Simulation summary

- L12 Pt3Mn in Pm-3m: PBE atomic volume 15.2 Å3/atom [experimental value: volume 14.83 Å³/atom (diffraction)]
- SnWO5 in I4mm: r2SCAN electron effective mass 1.36 m₀